compound & space group & system & theory & volume [Å³ per atom] & observed \\
\hline
BaSrTi2O6 & P4/mmm & - & MACE-MPA-0+D3(BJ) (machine-learned potential) & 12 & - \\
ZrSiGe & F222 & - & PBE & 18 & - \\
Cu2ZnSnS4 & I-42m & +1.5% uniaxial strain along [001] & PBE & 21 & unstrained Cu2ZnSnS4 (I-4): volume = 20.02 Å³/atom (293 K, diffraction) \\
ordered ZnS$_{0.6}$Se$_{0.4}$ & Cm & - & PBE & 21 & - \\
YInAlN3 & P3m1 & - & PBE & 12 & - \\
SrSnO$_{2}$ & P2$_{1}$/m & - & LDA & 19 & - \\
HfSSe & P3m1 & - & r²SCAN+rVV10 & 24 & - \\
NiAgAl$_{2}$ & R3m & biaxial ε$_{∥}$ = -3%, (0001) plane & PBE & 14 & - \\
ordered Cd$_{0.8}$Zn$_{0.2}$O & R-3m & biaxial ε$_{∥}$ = +1.6%, (0001) plane & PBEsol & 13 & - \\
B2 RbCl & - & - & MACE-MPA-0 (machine-learned potential) & 32 & RbCl (Fm-3m): volume = 35.60 Å³/atom (diffraction) \\
cubic CdF$_{2}$ & - & under 12 GPa & PBEsol & 12 & CdF2 (Fm-3m) at ambient pressure: volume = 13.03 Å³/atom (diffraction) \\
ordered In$_{0.5}$Ga$_{0.25}$Al$_{0.25}$Sb & P-4m2 & ε_[001] = +3%, uniaxial & r2SCAN & 32 & - \\
Zn$_{2}$NCl & P3m1 & - & PBE+D3(BJ) & 16 & - \\
SrC$_{2}$N$_{2}$S$_{2}$ & C2/c & - & PBE & 20 & volume = 19.12 Å³/atom (diffraction) \\
PbSnI$_{6}$ & R3 & - & rev-vdW-DF2 & 41 & - \\
In$_{5}$AlP$_{4}$As$_{2}$ & Cm & biaxial ε$_{∥}$ = +3%, (001) plane & PBEsol & 26 & - \\